Simulation summary

crystal; space group; system; theory; remark; result; observed
orthorhombic ZrWGe; #62; neutral Ge vacancy (VGe), 24-atom supercell, referenced to the pure elements; MS1; doubtful: it includes the strain energy of another functional's geometry; E_f 3.75 eV; -
Hf2Sn2S7Se; Pm; neutral S vacancy (site 7 of 7), 24-atom cell; r2SCAN; doubtful; "total magnetic moment per cell 0.222 μ_B; largest on-site spin moment 0.040 μ_B"; -
triclinic ZnCrPO₅; #2; Au substituting for Zn (AuZn), site fraction 1/4; HSE06; -; "calculated max. energy gap near E_F 1.974 eV; calculated gap between the highest occupied and lowest unoccupied levels 1.170 eV; total magnetic moment per cell 1 μ_B; largest on-site spin moment 2.511 μ_B"; -
pyrite-type PdN2; Pa-3; Cd substituting for Pd, 12.5% Cd; r2SCAN; -; "unit cell dimension a 5.062 Å; mean distance between the dopant and its 6 nearest neighbours 2.319 Å"; -
Fe6CoSi; P4/mmm; Al substituting for Si, 1 in 4; PBEsol; -; substitutional energy 0.67 eV; -
orthorhombic Rh₂Sb(100) surface; #62; 11.4 Å slab; r2SCAN; -; calculated E_g 0.00 eV; -
tetragonal MgZnO₂(100) surface; #115; 11.3 Å slab; LDA; -; calculated lowest direct bandgap 1.757 eV; MgZnO2 (alloy, P63mc): band gap = 4.5 eV (film)
monoclinic Ga₄SiO₈(001) surface; #12; 15.1 Å slab; HISS; -; calculated E_g 3.88 eV; -
cubic Mn₂Co₂₁B₆; #225; -; PET-OMat-S (machine-learned potential); -; formation energy per atom -0.18 eV atom⁻¹; -
LiZnCl3; Cmc21; Cu substituting for Zn, 1 in 6; HSE06+D3(BJ); -; "calculated max. energy gap near E_F 3.311 eV; calculated gap between the highest occupied and lowest unoccupied levels 2.489 eV; total magnetic moment per cell 1 μ_B; largest on-site spin moment 0.700 μ_B"; -
cubic Ta₆CrGa; #200; -; PBEsol; -; "elastic stiffness c44 75.60 GPa; frequency of the highest optical mode at Γ in the computed cell 249.7 cm-1; largest on-site spin moment 1.132 μ_B; polycrystalline Poisson's ratio ν (Hill average) 0.298; longitudinal sound velocity v_l (polycrystalline) 4.649 km/s; transverse sound velocity v_t of the polycrystalline aggregate 2.495 km/s"; -
rhombohedral Ag₂Cr₃TaS₈; #166; neutral antisite Ag on the S sublattice (AgS) (next to 1 Ag and 3 Cr), periodic cell with 28 atoms; r2SCAN; -; "electronic DOS in a window of about ±0.4 eV centered on the Fermi energy 0.185 states/eV per atom; DOS spin polarization near E_F -35.13 %; total magnetic moment per cell 17 μ_B; largest on-site spin moment 3.016 μ_B"; -
hexagonal TiPdGe; #189; -; vdW-DF3-opt1; -; electronic DOS in a window of about ±0.4 eV centered on the Fermi energy 0.629 states/eV per atom; -
tetragonal NiCu₂Al; #139; Ge substituting for Al (GeAl), 20% Ge substitution; HSE06; -; electronic DOS in a window of about ±0.4 eV centered on the Fermi energy 0.291 states/eV per atom; -
tetragonal Pt₃AuZn₂; #123; -; r2SCAN+SOC; -; electronic DOS in a window of about ±0.2 eV centered on the Fermi energy 0.321 states/eV per atom; -
orthorhombic GaAlSb₂(100) surface; #31; 13.0 Å slab; LAK; -; EA 3.73 eV; -
tetragonal Ta₄NiP(101) surface; #124; 5.7 Å slab; LDA; -; WF 3.94 eV; -
tetragonal IrNi₂; #139; -; r2SCAN; -; atomic volume 11.8 Å³ per atom; -
orthorhombic Mg₂NiGa₈; #65; -; r2SCAN; -; "unit cell dimension a 5.842 Å; cell length b 5.844 Å; c lattice constant 10.81 Å"; -
ScGeBiTe₄; -; Cl substituting for Te (ClTe) (next to 3 Bi) in a sheet, site fraction 1/16; PBEsol; doubtful: the moment doesn't fit the electron count, so bands are partly filled on this k-mesh; "calculated max. energy gap near E_F 0.615 eV; calculated gap between the highest occupied and lowest unoccupied levels 0.000 eV"; -
Sr2InNbO6; P21/c; Ge substituting for Nb, 1 in 4; r2SCAN+D3(BJ)-ATM; -; "total magnetic moment per cell 1 μ_B; largest on-site spin moment 0.182 μ_B"; -
monoclinic Co₃Ag₂Al; #12; -; SevenNet-0 (machine-learned potential); -; atomic volume 13.4 Å³ per atom; -
tetragonal Sr₈ZnBi₅; #82; neutral H at an interstitial site (Hᵢ), periodic cell with 28 atoms; r2SCAN+SOC; -; electronic DOS in a window of about ±0.4 eV centered on the Fermi energy 0.334 states/eV per atom; -
tetragonal SrCaIr₂Si₂; #99; neutral Si vacancy (VSi) (site 1 of 2), periodic cell with 24 atoms; PBEsol; -; electronic DOS in a window of about ±0.4 eV centered on the Fermi energy 0.519 states/eV per atom; -
rhombohedral Ca₂PbI₆; #166; neutral I vacancy (VI) (site 1 of 3), periodic cell with 36 atoms; vdW-DF-cx; doubtful: a missing or small moment may come from starting with too little spin, or none; "calculated max. energy gap near E_F 2.563 eV; calculated gap between the highest occupied and lowest unoccupied levels 0.000 eV"; -
rhombohedral ZrTi₆Sn₂Si₂; #160; -; PBEsol; -; calculated E_g 0.00 eV; -
Nb₂Se; -; (100) thin film, t ≈ 14 Å, outermost Nb atoms replaced with Sb; optB88-vdW; -; WF 4.19 eV; -
monoclinic InGaAlP₃(010) surface; #9; 11.9 Å slab; HISS; -; EA 3.81 eV; -
AuCu3; Pmmm; (110) surface, 4.3 Å film; HSE06; -; calculated E_g 0.00 eV; bulk AuCu3 (Fm-3m): band gap = 0 eV (a metal, no gap)
trigonal RhCo₃Ni₂; #156; -; r2SCAN; -; atomic volume 11.3 Å³ per atom; -
tetragonal CaCoNiSi₂(100) surface; #119; 3.9 Å slab; rMS-RPBEl; doubtful; electronic DOS in a window of about ±0.2 eV centered on the Fermi energy 0.642 states/eV per atom; -
trigonal MgCd₂Zn₃O₆; #157; -; r2SCAN; -; effective mass of electrons 0.19 m₀; -